DFT results

[SOGGA11-X] monoclinic potassium tantalum oxide KTaO3 [C2/m], Hf incorporated on the Ta sublattice, 1-in-6 replacement (remark: doubtful): theoretical widest DOS gap near the Fermi level EF = 4.904 eV; vs observed: undoped KTaO3 (Pm-3m): band gap 3.5 eV (powder, diffuse reflectance)
[mTASK] monoclinic cesium silver iodide Cs3Ag2I [C2/c]: theoretical band gap = 3.79 eV
[hybrid DFT (HSE06)] tetragonal CaLa2CSn [P4/mmm], neutral native La interstitial, 30-atom supercell: D(E) averaged from about 0.4 eV below to about 0.4 eV above EF = 0.308 states/eV per atom
[hybrid DFT (HSE06)] rhombohedral intermetallic MgSn2 [R32] (remark: doubtful): D(E) averaged from about 0.4 eV below to about 0.4 eV above EF = 0.380 states/eV per atom
[DFT (r2SCAN)] cubic intermetallic NbCo2Cu [Fm-3m], Au incorporated on the Cu sublattice, 1-in-8 replacement: ΔE_sub = 0.35 eV
[DFT (LDA)] trigonal cesium iron gallium fluoride CsFeGaF6 [P312], (11-20) surface plane, 8.1-Å-thick slab: highest spin moment of any atom = 3.627 μ_B
[PBEsol+D3(BJ)] Sn2GeSi [I-42d], (110) surface, 8.6 Å film, hydrogen-capped: E_vac − E_CBM = 3.59 eV
[BLYP] rhombohedral sodium silver chloride Na4AgCl5 [R-3m], (11-20) surface plane, 4.0-Å-thick slab (remark: doubtful: it includes the strain energy of another functional's geometry): surface energy = 0.22 J/m^2
[DFT (r2SCAN)] SnAt2, atomically thin sheet: ionisation energy = 5.70 eV
[DFT (PBEsol)] trigonal cadmium mercury sulfide CdHgS2 [P3m1], I incorporated on the S sublattice (next to 4 Cd), 1-in-16 replacement: ΔE_sub = 0.77 eV
[DFT (PBEsol)] trigonal palladium cobalt nickel germanide PdCo2NiGe2 [P3m1], Fe incorporated on the Ni sublattice, 1-in-6 replacement: D(E) averaged from about 0.4 eV below to about 0.4 eV above EF = 0.812 states/eV per atom, spin polarisation in the vicinity of the Fermi level = -16.06 %, highest spin moment of any atom = 0.815 μ_B
[DFT (LDA)] tetragonal AlB2N2P [I-4m2], (100) surface plane, 7.4-Å-thick slab (remark: doubtful: it includes the strain energy of another functional's geometry): surface energy = 1.79 J/m^2
[HSEsol] K3B6O10Br [R3m], Na substituting for K, 1 in 6: theoretical widest DOS gap near the Fermi level EF = 6.417 eV, theoretical gap between the highest occupied and lowest unoccupied levels = 6.417 eV
[DFT (PBEsol)] intermetallic Ir4Zn5, (110)-oriented slab, roughly 11 Å in thickness, a {100} face of the cubic parent, outermost zinc substituted with lithium: mean distance to the closest neighbouring atom = 2.588 Å, thickness between the outermost atoms = 10.72 Å, distance from a substituent to the closest unsubstituted atom of the slab = 2.927 Å
[DFT (PBEsol)] orthorhombic intermetallic Fe4Co3PtNi2 [Amm2], (010) surface plane, 5.4-Å-thick slab: mean distance to the closest neighbouring atom = 2.445 Å, separation of the film's two opposite outermost atomic planes = 3.690 Å, shortest interatomic distance = 2.385 Å
[DFT (PBEsol)] Pt3Au2 [P-3m1], Cu substituting for Au, 1 in 14: D(E) averaged from about 0.4 eV below to about 0.4 eV above EF = 0.945 states/eV per atom